First-principles data

| compound | space group | functional | atomic volume [Å^3/atom] | observed |
|---|---|---|---|---|
| SrTiGeO5 | C2/c | r²SCAN | 13 | SrTiGeO5 (P21/c): volume 12.75 Å³/atom (diffraction) |
| K14Co8O23 | Cm | r2SCAN+U | 17 | - |
| CrAcO3 | Pm-3m | r2SCAN+U | 12 | - |
| TiIBr2 | Cmcm | r2SCAN+U+rVV10 | 31 | - |
| Rb5Co2F12 | P4/m | r2SCAN+U | 18 | - |
| Ti3NiSi3 | C2/m | r²SCAN | 14 | - |
| SmIrIn | P-62m | r²SCAN | 22 | - |
| SiH2 | Cmcm | GGA-PBE | 21 | - |
| AgCuF6 | P312 | r²SCAN | 12 | - |
| K2CaSiO4 | I-4 | r²SCAN | 16 | - |
| Cs3GdSe3 | P6_3/m | r2SCAN+rVV10 | 50 | - |
| Pb7Te6I2 | P1 | GGA-PBEsol | 36 | - |